Formula, Space group, System, Theory, Remark, Result, measured
Y2ZrO5, Cmcm, -, PBEsol, -, electron band mass 0.76 m₀, -
CsAgMgTe₂, "I-4m2, no. 119", constrained to the CsAgCdTe₂ lattice, PBEsol, -, lowest zone-center optical phonon frequency (negative if imaginary) 44.08 1/cm; direction-averaged optical dielectric constant 6.349; n∞ (orientational average) 2.520; optical anisotropy Δn (ne − no) -0.156, -
V5Si, Cmmm, at 3 GPa, PET-OMAD-S (machine-learned potential), without LO-TO splitting, highest Γ-point phonon frequency 403 1/cm, -
TiRu3, P63/mmc, -, HSE06, without LO-TO splitting, highest Γ-point phonon frequency 244 1/cm, -
K2ThSnSe2S2, P2/m, -, PET-MAD-S 1.6+D3(BJ) (machine-learned potential), -, Hill shear modulus 23.66 GPa; Hill Young's modulus EH 58.07 GPa; frequency of the highest optical mode at Γ in the computed cell 269.9 1/cm; mixing energy relative to K₂ThSnSe₄ and K₂ThSnS₄ in the P2/m structure 19.15 meV atom⁻¹; Poisson's ratio (Hill) 0.227; vL (polycrystal) 3.805 km/s, -
Ge₃S₅Se, "Cm, no. 8", "biaxial ε∥ = +1%, (001) plane", r²SCAN+rVV10, without LO-TO splitting, highest Γ-point phonon frequency 385 1/cm, -
KSrHf2O6, P4/mmm, -, PBEsol, without LO-TO splitting, highest Γ-point phonon frequency 775 1/cm, -
kesterite Cu₂ZnGeTe₄, -, under uniaxial strain of +1% in the [100] direction, PBEsol, -, mean atomic volume 26.6 Å3/atom, -
ErPtBi, "F-43m, no. 216", -, WC, -, density of states N(E) averaged over approximately EF ± 0.2 eV 6.061 states/eV per atom; mean Fermi velocity ⟨vF⟩ 0.379 10⁵ m/s; spin polarisation in the vicinity of the Fermi level -94.40 %; largest local spin magnetic moment μ_spin 2.568 μ_B, -
CuGaSeTe, "I2₁2₁2₁, no. 24", "biaxial ε∥ = +1.6%, (100) plane", HSE06, -, "computed minimum direct band gap 1.105 eV; strain-induced change in total energy 2.709 meV atom⁻¹; average in-plane normal stress (+ tensile, − compressive) 1.198 GPa", "CuGaSeTe (I-42d): band gap = 1.4 eV (film, optical transmittance and reflectance)"
SrCa₃Te₂S₂, "Cmmm, no. 65", "biaxial ε∥ = -1.5%, (001) plane", r²SCAN, without LO-TO splitting, highest Γ-point phonon frequency 271 1/cm, -
Nb₂Mo₃, "C2/m, no. 12", -, r²SCAN, -, mean atomic volume 16.5 Å3/atom, -
Mg3PI3, Pm, -, WC, -, computed E_gap 2.35 eV, -
CsRbMg₂As₂, "P4mm, no. 99", constrained to the CsRbMg₂P₂ lattice, rSCAN, -, computed minimum direct band gap 1.839 eV, -
SrAgGe₃, "I4mm, no. 107", -, HSE06, -, density of states N(E) averaged over approximately EF ± 0.2 eV 0.220 states/eV per atom, -
SrSbNO₂, "Ima2, no. 46", -, PET-OMAD-S (machine-learned potential), without LO-TO splitting, highest Γ-point phonon frequency 833 1/cm, -